Task: estimate the DD-RSH-CAM result for Rh substituting for Be in BeO [P42/mnm] (1 in 16).
Answer: calculated max. energy gap near EF 6.679 eV, calculated E_gap (HOMO-LUMO) 6.679 eV, total spin moment per cell 3 μ_B and maximum local spin moment 2.374 μ_B
Measurements on undoped BeO (P63mc) find a band gap of 10.6 eV.

Task: estimate the DFT-LDA result for MgZnSi2P4 [I-4, #82].
Answer: calculated max. energy gap near EF 1.265 eV and calculated E_gap (HOMO-LUMO) 1.265 eV

Q: What does DFT-LDA give for a Se dopant on a Zn site (site 1 of 8) in ZnS [P3m1, #156] (1 in 24)?
A: The calculated max. energy gap near EF is 1.198 eV and the calculated E_gap (HOMO-LUMO) is 1.198 eV.
As measured, undoped ZnS (phase not stated) has a band gap of 3.6 eV (bulk).

Q: What does r2SCAN+D4 give for Te substituting for P (site 6 of 6) in Ga4NP3 [Cm] (1 in 12)?
A: The calculated max. energy gap near EF is 0.821 eV and the calculated E_gap (HOMO-LUMO) is 0.000 eV.

Task: estimate the HSE result for a Ge dopant on a Ga site in Fr2RbGaF6 [Fm-3m, #225] (1 in 4).
Answer: calculated max. energy gap near EF 5.157 eV, calculated E_gap (HOMO-LUMO) 1.398 eV, total spin moment per cell 1 μ_B and maximum local spin moment 0.311 μ_B

Q: What does r²SCAN give for a S dopant on an O site (4-fold site) in NaBiZr2O6 [R3, #146] (1 in 18)?
A: The calculated max. energy gap near EF is 3.514 eV and the calculated E_gap (HOMO-LUMO) is 3.514 eV.

Q: What does HSE give for a neutral vacant O site (site 1 of 6) in MgSc6HfO12 [C2, #5] (40-atom cell)?
A: The calculated max. energy gap near EF is 3.359 eV and the calculated E_gap (HOMO-LUMO) is 2.142 eV.

Q: What does HSE give for a neutral vacant Sb site (site 2 of 4) in Al3PSb2 [P3m1, #156] (36-atom cell) (remark: doubtful)?
A: The calculated max. energy gap near EF is 0.364 eV and the calculated E_gap (HOMO-LUMO) is 0.000 eV.

Q: What does HSE give for a neutral vacant Sr site in SrCuCrS3 [P21/m, #11] (24-atom cell) (remark: doubtful: the moment doesn't fit the electron count, so bands are partly filled on this k-mesh)?
A: The calculated max. energy gap near EF is 1.305 eV, the calculated E_gap (HOMO-LUMO) is 0.000 eV, the total spin moment per cell is 11 μ_B and the maximum local spin moment is 3.111 μ_B.

Task: estimate the B3LYP result for Mo2STe3 [P-6m2].
Answer: calculated max. energy gap near EF 0.574 eV and calculated E_gap (HOMO-LUMO) 0.574 eV

Q: What does optPBE-vdW give for the neutral Se self-interstitial in Hf3Zr2S9Se [P3m1, #156] (45-atom cell)?
A: The calculated max. energy gap near EF is 0.319 eV and the calculated E_gap (HOMO-LUMO) is 0.319 eV.

Q: What does HSE give for a Ni dopant on a Ca site in pyrochlore Ca2Ta2O7 (1 in 8) (remark: doubtful)?
A: The calculated max. energy gap near EF is 3.801 eV.

Task: estimate the HSE06+D3(BJ) result for HfSnSSe3 [P1, #1].
Answer: calculated max. energy gap near EF 0.863 eV and calculated E_gap (HOMO-LUMO) 0.863 eV

Task: estimate the GW (G0W0 from r2SCAN) result for a Cs dopant on a K site in KBa2O6I [R-3, #148] (1 in 4).
Answer: calculated max. energy gap near EF 5.309 eV and calculated E_gap (HOMO-LUMO) 5.309 eV

Q: What does HSE give for a neutral vacant Zn site in Hg3ZnS4 [P-43m, #215] (32-atom cell)?
A: The calculated max. energy gap near EF is 1.154 eV and the calculated E_gap (HOMO-LUMO) is 0.000 eV.

Task: estimate the HSE result for a P dopant on a N site in Zn3WN4 [I-42m, #121] (1 in 16).
Answer: calculated max. energy gap near EF 2.227 eV and calculated E_gap (HOMO-LUMO) 2.227 eV
As measured, undoped Zn3WN4 (Pmn21) has a band gap of 4.0 eV (powder, diffuse reflectance).

Task: estimate the DSH result for Ta2O5 [Cmmm, #65].
Answer: calculated max. energy gap near EF 4.299 eV and calculated E_gap (HOMO-LUMO) 4.299 eV
Measurements on Ta2O5 (phase not stated) find a band gap of 4.0 eV.

Task: estimate the HISS result for AcOH [R-3m, #166].
Answer: calculated max. energy gap near EF 4.868 eV and calculated E_gap (HOMO-LUMO) 4.868 eV

Q: What does DFT-LDA give for a N dopant on an O site (site 2 of 8) in SnGeSi2O8 [Pm, #6] (12.5% N) (remark: doubtful)?
A: The calculated max. energy gap near EF is 0.985 eV.

Task: estimate the r²SCAN result for an O dopant on a S site in chalcopyrite AgGaS2 (1 in 16).
Answer: calculated max. energy gap near EF 1.377 eV and calculated E_gap (HOMO-LUMO) 1.377 eV
In experiments on undoped AgGaS2 (chalcopyrite, I-42d), the band gap is 2.55 eV.

Q: What does DD-RSH-CAM give for a K dopant on a Rb site in CsRbAuCl [R3m, #160] (1 in 7)?
A: The calculated max. energy gap near EF is 4.466 eV and the calculated E_gap (HOMO-LUMO) is 4.466 eV.

Q: What does r2SCAN+rVV10 give for a neutral vacant Te site (site 4 of 4) in MgCd7Te8 [Fmm2, #42] (32-atom cell)?
A: The calculated max. energy gap near EF is 1.412 eV and the calculated E_gap (HOMO-LUMO) is 1.412 eV.

Q: What does r²SCAN give for RbFeS2 [C2/m, #12]?
A: The calculated max. energy gap near EF is 1.307 eV and the calculated E_gap (HOMO-LUMO) is 1.307 eV.

Q: What does r2SCAN+rVV10 give for a B dopant on a Ga site in GaAl2Sb3 [Cc, #9] (1 in 6)?
A: The calculated max. energy gap near EF is 1.077 eV and the calculated E_gap (HOMO-LUMO) is 1.077 eV.